First-principles data

crystal  space group  case  functional  remark  result  lab value
rhombohedral Y8C3N  R-3m  -  PBEsol  -  formation energy -0.56 eV per atom  -
orthorhombic NiSi  Pmmn  (0 0 1) facet, 9.4 Å slab  PBEsol  -  computed bandgap 0.00 eV  bulk NiSi (Pnma): band gap 0 eV (a metal, no gap)
tetragonal TiRh5Zn2  I4/mmm  (1 0 0) facet, 7.8 Å slab  r2SCAN  -  WF 4.78 eV  -
GaS  R-3m  -  r²SCAN+D3(BJ)  -  a-axis lattice constant 3.587 Å; unit cell dimension c 23.24 Å  a = 3.605, c = 23.45 Å (3-layer polytype, powder X-ray diffraction)
orthorhombic InGa5Sb3As3  Pmm2  -  BEEF-vdW  doubtful: it includes the strain energy of another functional's geometry  formation energy -0.19 eV per atom  -
RaTe  -  (110) film, about 13 Å thick, with Ba for the outermost Ra  HSE03  -  computed bandgap 1.79 eV  -
rhombohedral Au  R-3m  (0001) facet, 4.8 Å slab  HSE06  doubtful: it includes the strain energy of another functional's geometry  γ_surf 0.74 J/m^2  Au (Fm-3m): mean surface energy 1.4 J/m² (solid-vapor)
tetragonal Ti3Nb2C2N3  I4/mmm  -  PBEsol  -  near-Fermi-level density of states (DOS, window half-width ≈ 0.4 eV) 0.378 states/eV per atom  -
trigonal HfZr3Sb2P2  P3m1  neutral zirconium-site vacancy (V_Zr) (site 1 of 3), vs. pure elements, 32 atoms/cell  HSE06  doubtful: it includes the strain energy of another functional's geometry  E_f 4.12 eV  -
monoclinic V2Sn2S5Se3  Cm  two-dimensional crystal, 1L  r²SCAN+D3(BJ)  -  near-Fermi-level density of states (DOS, window half-width ≈ 0.2 eV) 0.301 states/eV per atom; degree of spin polarisation around EF 69.43 %; highest spin moment of any atom 1.246 Bohr magnetons  -
tetragonal Zr5TiIr2  P-4m2  -  PET-OMat-S (machine-learned potential)  -  cell volume per atom 19.3 Å³ per atom  -
trigonal Rh2CoAl  P3m1  (11-20) facet, 4.0 Å slab  PBEsol  -  near-Fermi-level density of states (DOS, window half-width ≈ 0.2 eV) 1.417 states/eV per atom; degree of spin polarisation around EF -11.00 %; highest spin moment of any atom 1.653 Bohr magnetons  -
Ga3SeS2  -  gallium-site cadmium (Cd_Ga) (site 4 of 6) in a sheet, 1 of 18 replaced  r2SCAN  -  substitutional energy 1.34 eV  -
monoclinic ZrF4  P21/c  (0 0 1) facet, 15.3 Å slab  HSE06  -  ionization energy 11.60 eV  -
rhombohedral GeSb2Te4  R3m  germanium-site thallium (Tl_Ge), 1 of 4 replaced  r²SCAN+rVV10  -  substitutional energy -0.15 eV  -
orthorhombic NaAgO  Cmme  neutral silver self-interstitial (Ag_i), 24-site supercell  r2SCAN  -  largest atomic shift in the host crystal 0.557 Å  -
tetragonal AlNbO4  I41md  aluminum-site cadmium (Cd_Al), 1 of 6 replaced  r²SCAN0  doubtful: the cell isn't fully relaxed  computed largest spacing between adjacent energy levels near the Fermi level 3.558 eV; computed E_LUMO − E_HOMO 3.558 eV; total spin moment per cell 1 Bohr magnetons; highest spin moment of any atom 0.854 Bohr magnetons  -
tetragonal In4GaP5  I-4  (1 0 0) facet, 13.7 Å slab  GW (G0W0 from PBEsol)  -  computed bandgap 1.77 eV  bulk Ga0.2In0.8P (alloy, F-43m): band gap 1.54 eV (single crystal, 300 K, direct, absorption)
SrMg2I6  -  iodine-site bromine (Br_I) (next to 2 Mg and 1 Sr) in a sheet, 1 of 18 replaced  HSE06  -  CBM depth below vacuum 2.61 eV  -
monoclinic RbFeSe2  C2/c  neutral selenium-site vacancy (V_Se), 32-site supercell  LDA  -  total spin moment per cell 0.002 Bohr magnetons; highest spin moment of any atom 3.212 Bohr magnetons  -
rhombohedral LaF2I  R-3m  neutral fluorine-site vacancy (V_F) (6-fold site), 32-site supercell  PBE0-1/3  -  computed E_LUMO − E_HOMO 2.767 eV; total spin moment per cell 1 Bohr magnetons; highest spin moment of any atom 0.071 Bohr magnetons  -
tetragonal Sc5SiS4  I4/m  (1 1 0) facet, 17.5 Å slab  LDA  -  near-Fermi-level density of states (DOS, window half-width ≈ 0.2 eV) 0.458 states/eV per atom  -
cubic AuCuSi  F-43m  neutral interstitial oxygen atom (O_i), 24-site supercell  r²SCAN+D3(BJ)  -  near-Fermi-level density of states (DOS, window half-width ≈ 0.4 eV) 0.316 states/eV per atom  -
chalcopyrite CdSiAs2  I-42d  cadmium-site yttrium (Y_Cd), 1 of 8 replaced  r2SCAN  -  a-axis lattice constant 5.994 Å; unit cell dimension c 10.85 Å; avg. dopant–NN distance (4 neighbors) 2.760 Å; lattice volume change on a per-atom basis 1.706 %  -
tetragonal Y2CuGa  P4/mmm  (1 1 0) facet, 12.1 Å slab  PBEsol  -  γ_surf 1.17 J/m^2  -
Ta2W3MoN6  Cm  neutral N vacancy (next to 1 Ta and 5 W), 36-atom cell, from the pure elements  MS0  doubtful: it includes the strain energy of another functional's geometry  E_f -0.04 eV  -
NiAuSn3  P21/c  (100) surface, 13.1 Å film  N12  doubtful  near-Fermi-level density of states (DOS, window half-width ≈ 0.2 eV) 0.453 states/eV per atom  -
orthorhombic Pb6SnS7  Immm  neutral interstitial copper atom (Cu_i), 28-site supercell  r2SCAN  -  largest atomic shift in the host crystal 0.731 Å  -
orthorhombic Pb4SnSe2Te3  Imm2  (0 1 0) facet, 6.3 Å slab  LDA  -  ionization energy 4.62 eV  -
monoclinic PdGeSe4  P2/m  two-dimensional crystal, 2-layer slab  r²SCAN+D3(BJ)  -  energy of cleavage 0.35 J/m^2  -
AgCuCdSnSe4  I-4  Cl substituting for Se, 1 in 20  PET-OMat-S (machine-learned potential)  -  substitutional energy -0.49 eV  -
orthorhombic Ag2GeSiS4  Pmn21  (1 1 0) facet, 10.3 Å slab  r2SCAN  -  CBM depth below vacuum 3.44 eV  -